Calculations on YScTe2 (P-3m1) with r2SCAN yield a magnetic moment per atom of 0.00 μ_B/atom.
With r2SCAN, we obtain for tetragonal Sc2CuSb (#139) (remark: the magnetic order is undecided) a magnetic moment per atom of 0.00 μ_B/atom.
Calculations on orthorhombic Li2CrO3 (#36) with r2SCAN+U yield a crystal density of 2.98 g/cm3 and an energy above the lowest-energy combination of other phases of 78 meV/atom.
Calculations on rhombohedral Sc2AsTe (#166) with r2SCAN yield an incompressibility of 79 GPa.
Calculations on monoclinic Si2Te3 (#15) with HSE06 yield a volume of 37.5 Å^3/atom.
With r2SCAN, we obtain for hexagonal Li3Al2Ge3 (#193) a width of the hyperbolic energy window of 0.00 eV, a metric chroma (C*) of 2, a CIE 1976 lightness (L*) of 83, a redness (a*) of -1, a colour coordinate b* of -2 and a smallest principal value of ħω_p of 3.31 eV.
Experimentally, Al2SiO5 (Pnma) has a formation enthalpy of -2590 kJ/mol (298.15 K, solution calorimetry and heat capacities). With r2SCAN, we obtain for Al2SiO5 (Pmmn) an E_f of -3.19 eV atom⁻¹.
With r2SCAN+rVV10, we obtain for cubic Ba2CuBi (#225) an E_f of -0.59 eV atom⁻¹.
Calculations on Ca4HoAl15 (R-3m) with PBEsol yield a shear modulus of 60 GPa and a Young modulus of 138 GPa.
With r2SCAN, we obtain for tetragonal La3AgIn2S8 (#122) a volume of 25.0 Å^3/atom.
Experimentally, AlN (P63mc) has a thermal conductivity of 2.85 W/(cm K) (wurtzite, 300 K, highest measured value). With Boltzmann equation in r2SCAN+rVV10, we obtain for AlN (temperature: 300, grain: 20) a direction-averaged lattice contribution to the thermal conductivity at 300 K from Boltzmann transport theory at the r2SCAN level of 346.40 W/mK, a minimum principal component of κ_ph(300 K) from the BTE at the r²SCAN level of 320.41 W/mK, an anisotropy factor κ_lat(max)/κ_lat(min) at T = 300 K from the BTE with the r2SCAN meta-GGA of 1.12, a r2SCAN BTE mode-averaged phonon linewidth normalized by frequency at 300 K of 0.20 %, a fraction of the phonon thermal conductivity carried by interband tunneling at 300 K (r2SCAN BTE) of 0.00 % and an average lattice thermal conductivity at 300 K for a grain size of 20 nm (r2SCAN+rVV10) of 36.7 W/mK.
Calculations on the (0001) surface plane of rhombohedral La3GaO6 (#148) with PBEsol yield a surface energy of 0.85 J/m^2.
With r2SCAN, we obtain for W5PtC4 (P-6m2) a crystal density of 16.83 g/cm3, an energy above the lowest-energy combination of other phases of 27 meV/atom, a cohesive energy of 7.76 eV atom⁻¹ and a DOS(E_F) of 0.21 per eV per atom.
With r2SCAN+rVV10, we obtain for WRe2Te4 (P-1) (temperature: 300) a phonon thermal conductivity κ_ph in the direction where it is highest, from the Boltzmann equation with r2SCAN at 300 K of 6.77 W/mK, a Tr(κ_L)/3 of the isotopically pure material at 300 K (BTE, r2SCAN functional) of 6.51 W/mK, a four-phonon contribution to the total scattering rate of heat-carrying phonons at 300 K (BTE, r2SCAN) of 1.6 %, a phonon mean free path at 50% cumulative lattice thermal conductivity at 300 K (BTE, r2SCAN) of 136.4 nm, a κ_lat along the a axis at 300 K from the phonon Boltzmann equation in r2SCAN of 6.50 W/mK and a r2SCAN lattice thermal conductivity κ_L in the b direction at 300 K from the phonon Boltzmann equation of 6.51 W/mK.
Calculations on CoCr(BO3)2 (R-3) with r2SCAN+U yield a theoretical bandgap of 2.13 eV.
With r2SCAN, we obtain for the (1 0 0) surface plane of triclinic Ti5O9(SO3) (#2) a surface energy of 0.03 J/m^2.
Calculations on orthorhombic TaMn2B4 (#71) with phonons alone in PBEsol, with the spins held in order, at 300 K yield a phonon-limited electron mean free path at 300 K of 13.6 nm and a phonon-limited electrical resistivity at 300 K of 12.29 uOhm cm.
Calculations on tetragonal Ba2WO5 (#99) with r2SCAN yield an incompressibility of 53 GPa.
With r2SCAN+U, we obtain for rhombohedral ZnNiGe2O6 (#146) a volume of 9.8 Å^3/atom.
Calculations on the (1 1 1) surface plane of cubic PaRu3C (#221) with r2SCAN+rVV10 yield a vacuum work function of 4.43 eV.
Calculations on the (2 0 1) surface plane of orthorhombic TaPt3 (#59) with r2SCAN yield a surface energy of 2.21 J/m^2.
With Boltzmann equation in PET-MAD, on a structure that the potential relaxed and DFT didn't, we obtain for cubic Cd6SnO8 (#225) (temperature: 300) a direction-averaged lattice thermal conductivity at 300 K from the phonon BTE with a machine-learning interatomic potential of 5.07 W/mK, a MLIP-BTE lattice thermal conductivity κ_L in the best-conducting direction at 300 K of 5.07 W/mK, a κ_L along the lowest-κ direction at 300 K (MLIP, BTE) of 5.07 W/mK, a ratio of maximum to minimum directional lattice thermal conductivity at 300 K from the Boltzmann transport equation with a machine learning interatomic potential of 1.00, a mean lattice contribution to the thermal conductivity at 300 K with all elements monoisotopic (Boltzmann equation, machine-learnt potential) of 5.11 W/mK and an average phonon linewidth-to-frequency ratio at 300 K from the Boltzmann transport equation with a machine-learned interatomic potential of 4.48 %.
Calculations on tetragonal CsCo2As2 (#139) with r2SCAN yield a r2SCAN square-wire resistivity ρ (w = 8 nm, T = 300 K) of 29.2 uOhm cm.
With r2SCAN+rVV10, we obtain for orthorhombic Sr2AgO3 (#63) an E_f of -2.16 eV atom⁻¹.